Calculations on ordered Rb₀.₅K₀.₅Ba₀.₅Sr₀.₅Br₃ (R3, rhombohedral) with PBEsol (remark: without LO-TO splitting) yield a highest optical phonon frequency at Γ of 142 cm-1. With DD-r2SCANH+SOC, we obtain for ordered Zn₀.₂Cd₀.₈S₀.₆Te₀.₄ (P1, triclinic) a calculated energy gap of 2.00 eV. With PBEsol, we obtain for TiTaMnIr (F4̄3m, cubic) a N(E) within ~0.2 eV of E_F of 1.107 states/eV per atom, a mean Fermi velocity ⟨v_F⟩ of 2.769 10⁵ m/s, a spin polarisation of the electronic states near the Fermi level of 21.74 %, a VRH shear modulus G of 52.89 GPa, a polycrystalline Young's modulus (Hill) of 148.2 GPa and an elastic stiffness constant C11 of 283.0 GPa. Calculations on WMoS4 (R3m) with HSE06 yield a calculated energy gap of 1.32 eV. In the lab, Mo0.5W0.5S2 (R3m) shows an optical gap of 1.87 eV (nanostructure, 1 layer, 295 K, reflectance contrast).